When the (11-20) surface of IrCo2 (P-6m2) (3.9 Å film) is calculated with DFT (r2SCAN) (remark: not the ground state), the net moment is 1.70 μB per atom.
We ran LDA+U on Ba$_{2}$La$_{2}$CoTe$_{2}$O$_{12}$ (R$\bar{3}$) and found that its net moment is 0.16 μB per atom. In the lab, it shows a saturation moment per atom of 0.1105 μB (powder, in a saturating field, 1.3 K, pulsed-field magnetisation).
We ran LDA+U on a (010) slab of PbCuF$_{4}$ (C2/m) (film thickness 8.6 Å) and found that its net moment is 0.17 μB per atom.
When a (110) slab of Mn$_{3}$Pt$_{2}$Ni$_{5}$ (Pmmm) (film thickness 8.4 Å) is calculated with hybrid DFT (HSE06), the net moment is 1.73 μB per atom.
When a (11$\bar{2}$0) slab of Ba$_{2}$RhNi (R3m) (film thickness 4.2 Å) is calculated with DFT (r2SCAN), the net moment is 0.22 μB per atom.
When the (110) surface of Fe4Al3Si (P4/mmm) (7.9 Å film) is calculated with DFT (r2SCAN), the net moment is 0.67 μB per atom.
We ran BEEF-vdW on GdYNb$_{2}$O$_{8}$ (I$\bar{4}$m2) and found that its net moment is 0.58 μB per atom.
When a (110) film of MgIr$_{8}$ (~12 Å thick ({100} of the parent cubic lattice), outermost Ir replaced by Co) is calculated with DFT (r2SCAN), the net moment is 0.78 μB per atom.
When a (100) slab of Ba$_{2}$SrFeO$_{6}$ (I4/m) (film thickness 8.8 Å) is calculated with hybrid DFT (HSE06), the net moment is 0.40 μB per atom.
When a (110) film of RhNiAl2 (about 12 Å thick, with Co for the outermost Al) is calculated with DFT (r2SCAN), the net moment is 0.39 μB per atom.
When PdNi$_{4}$ (I4/m) is calculated with DFT (r2SCAN), the net moment is 0.68 μB per atom.
We ran DFT-PBEsol on a (100) slab of UCoAs$_{2}$ (P4/nmm) (film thickness 7.8 Å) and found that its net moment is 0.40 μB per atom.
We ran DFT-PBEsol on TlMnAsI$_{6}$ (P312) and found that its net moment is 0.56 μB per atom.
We ran HSE12s on a (11$\bar{2}$0) slab of PtCoGe (P3m1) (film thickness 4.0 Å) and found that its net moment is 0.72 μB per atom.
We ran DFT (r2SCAN) on IrNi5 (C2/m) and found that its net moment is 0.80 μB per atom.
When CrPO5 (P4/n) is calculated with rVV10, the net moment is 0.14 μB per atom.
We ran hybrid DFT (HSE06) on CaCoTeO$_{5}$ (C2/c) and found that its net moment is 0.38 μB per atom.
When Ti$_{5}$NbZn$_{6}$ (Immm) is calculated with HSEsol (remark: doubtful), the net moment is 0.33 μB per atom.
When USbS (P4/nmm) is calculated with PBEsol+SOC, the net moment is 0.67 μB per atom.
We ran HISS on Pt$_{3}$Ni$_{7}$ (Pmm2) and found that its net moment is 0.71 μB per atom.
When a (100) slab of WCoPt$_{2}$ (I4/mmm) (film thickness 5.7 Å) is calculated with DFT (r2SCAN), the net moment is 0.50 μB per atom.
We ran HISS on Cs$_{2}$NiCl$_{5}$ (I4mm) and found that its net moment is 0.12 μB per atom.
We ran DFT (r2SCAN) on a sheet of Mo4ReS9Te (Cm) (2 layers) and found that its net moment is 0.03 μB per atom.
We ran DFT (r2SCAN) on beta-Cu$_{2}$V$_{2}$O$_{7}$ (remark: not the ground state) and found that its net moment is 0.18 μB per atom.
When a (100) film of Pt$_{4}$Ni$_{5}$ (~8 Å thick ({110} of the parent cubic lattice), outermost Ni replaced by Cu) is calculated with optPBE-vdW, the net moment is 0.22 μB per atom.
We ran DFT (r2SCAN) on a (110) slab of Gd$_{2}$AgZn (P4/mmm) (film thickness 5.1 Å) and found that its net moment is 4.06 μB per atom.
When a (100) slab of Fe$_{4}$Ni$_{5}$ (I4/mmm) (film thickness 11.3 Å) is calculated with DFT (r2SCAN), the net moment is 1.72 μB per atom.
When a (001) slab of CrAsSe (P2$_{1}$3) (film thickness 9.0 Å) is calculated with DFT-PBEsol, the net moment is 1.00 μB per atom.
When a (100) slab of Li$_{2}$EuGeS$_{4}$ (I$\bar{4}$2m) (film thickness 9.7 Å) is calculated with DFT (r2SCAN), the net moment is 0.88 μB per atom.
We ran DFT-PBEsol on the (110) surface of VWSn (I4/mmm) (8.9 Å film) and found that its net moment is 0.17 μB per atom.
We ran DFT-PBEsol on the (010) surface of WVO4 (Pbcn) (16.6 Å film) (remark: not the ground state) and found that its net moment is 0.29 μB per atom.
When Ti$_{2}$VO$_{6}$ (Pnnm) is calculated with optB88-vdW, the net moment is 0.11 μB per atom.